First-principles data

Within revPBE, orthorhombic Sr2OCl2 (space group Cmmm, #65) (at a pressure of 6 GPa) is found to have a calculated minimum direct energy gap of 3.761 eV.
ZrCu2Al (space group Fm-3m) (on the lattice of ZrCu2Cd) was studied in MS2, where its density of states N(E) averaged over approximately EF ± 0.2 eV equals 0.324 states/eV per atom and its average vF equals 7.099 10⁵ m/s.
tetragonal SrHfO3 (space group P4/mbm, #127) was studied in LAK (remark: doubtful: it includes the strain energy of another functional's geometry), where its relative energy E_rel (reference: Pm-3m structure) equals -18.02 meV/atom.
tetragonal BiAsS4 (space group I41/a, #88) was studied in SevenNet-l3i5 (machine-learned potential), where its shear modulus (VRH average) equals 9.15 GPa, its E_Hill equals 25.78 GPa, its elastic stiffness coefficient c11 equals 66.24 GPa, its elastic stiffness coefficient c12 equals 43.34 GPa, its elastic stiffness coefficient c13 equals 36.84 GPa and its elastic stiffness coefficient c33 equals 61.29 GPa.
alpha-LiFeO2-type LiInO2 (+2.4% biaxial strain parallel to (001)) was studied in RPBE, where its strain-induced change in total energy equals 6.546 meV/atom and its mean in-plane stress σ∥ (positive = tensile) equals 3.562 GPa.
monoclinic ordered Sn0.25Ge0.75Se0.5S0.5 (space group Pm, #6) (+3% biaxial strain parallel to (001)) was studied in GW (G₀W₀@PBE), where its calculated E_gap equals 1.36 eV.
tetragonal SrTiO3 (space group P4mm, #99) was studied in PBE, where its ε∞ (isotropic average) equals 6.070, its mean long-wavelength refractive index equals 2.464 and its birefringence (ne − no) equals -0.030. In the lab, SrTiO3 (Pm-3m) shows an electronic permittivity of 6.2 (square of refractive index). In the lab, SrTiO3 (phase not stated) shows a refractive index of 2.38 (4.2 to 300 K) and a size of the birefringence of 0.001 (single crystal, 99% 18O-substituted, ferroelectric, approximate low-temperature maximum, zero field, rotating analyzer).
Within PET-OMAD-S (machine-learned potential), monoclinic IrPtGeSi (space group Pm, #6) (+1.5% biaxial strain parallel to (001)) is found to have a strain-induced change in total energy of 6.024 meV/atom and a mean in-plane stress σ∥ (positive = tensile) of 4.175 GPa.
Within PBEsol, trigonal HfSi2C2Sn (space group P3m1, #156) is found to have an average volume per atom of 15.6 Å3/atom.
Within SCAN, rock-salt InN is found to have a νH of 0.260, a polycrystalline longitudinal elastic wave velocity vl of 6.376 km/s, a transverse wave speed cT in a polycrystalline solid of 3.631 km/s and a Debye temperature from elastic constants of 517.7 K. Experimentally, InN (P63mc) has a Debye temperature of 674 K (300 K).
Within PBEsol, trigonal Li2BiGaO4 (space group P-3m1, #164) is found to have a calculated minimum direct energy gap of 2.193 eV.
Within r2SCAN, Ba2LaSbO6 (space group R-3) is found to have a ΔEf of -2.86 eV per atom.
orthorhombic FeCo3 (space group Pmm2, #25) (-0.5% biaxial strain parallel to (001)) was studied in PBEsol, where its magnetic moment per atom equals 1.74 μB per atom.
Within LDA, η-AuSn4 (space group Ccce, #68) is found to have an average volume per atom of 24.6 Å3/atom. When AuSn4 (Aea2) is measured, the volume is 24.84 Å³/atom (diffraction).
Within PBE, monoclinic ordered CdSe0.25Te0.75 (space group Cm, #8) (-1.2% biaxial strain parallel to (100)) is found to have an average volume per atom of 33.7 Å3/atom.
Pb4SSe3 (space group Pmm2) was studied in GW (G₀W₀@PBEsol) (remark: doubtful: the step to a band edge, which was taken from another method's bands, may not hold here), where its calculated E_gap equals 0.49 eV.